rock-salt InN (space group Fm-3m); DFT (LDA); mean atomic volume 12 Å^3/atom [lab value: InN (P63mc): volume = 15.39 Å³/atom (diffraction)]
HfTi5N6 (space group No. 12), -0.8% (010) biaxial strain; RPBE; mean atomic volume 10 Å^3/atom
HgCd2Zn2S5 (space group No. 160); CHGNet 0.3.0 (machine-learned potential); mean atomic volume 24 Å^3/atom
CdZnSe2 (space group No. 156); Stillinger-Weber (force field); mean atomic volume 25 Å^3/atom
tolbachite (cupric chloride); DFT (LDA); mean atomic volume 19 Å^3/atom [lab value: volume = 21.92 Å³/atom (diffraction)]
MoAsI (space group No. 160), under uniaxial strain of +2% in the [1-100] direction; DFT (LDA); mean atomic volume 21 Å^3/atom
MgZn3O4 (space group No. 8), under uniaxial strain of +2% in the [001] direction; DFT-PBE; mean atomic volume 12 Å^3/atom
GaAlP2 (space group No. 160), -3% (0001) biaxial strain; r2SCAN+D3(BJ); mean atomic volume 19 Å^3/atom
ZrNbN2 (space group No. 123), under uniaxial strain of -2% in the [110] direction; PET-OMat-S (machine-learned potential); mean atomic volume 11 Å^3/atom
SiSn (space group No. 186); DFT-PBEsol; mean atomic volume 27 Å^3/atom
cubic YSn3; MACE-MPA-0 (machine-learned potential); mean atomic volume 26 Å^3/atom
ScFe6Ge6 (space group P6/mmm), spins alternating (0001) planes; DFT-r2SCAN; mean atomic volume 14 Å^3/atom [lab value: ScFe6Ge6 (P6/mmm): volume = 13.66 Å³/atom (diffraction)]
ZnIn2SiO6 (space group No. 148), +2% (0001) biaxial strain; PET-MAD-S 1.6 (machine-learned potential); mean atomic volume 11 Å^3/atom
TiS2 (space group P-3m1); r2SCAN+rVV10; mean atomic volume 19 Å^3/atom [lab value: volume = 19.14 Å³/atom (diffraction)]
InAs2AlN4 (space group No. 115); PET-OMat-S (machine-learned potential); mean atomic volume 14 Å^3/atom
MgCdZn2S4 (space group No. 156); DFT-PBE; mean atomic volume 22 Å^3/atom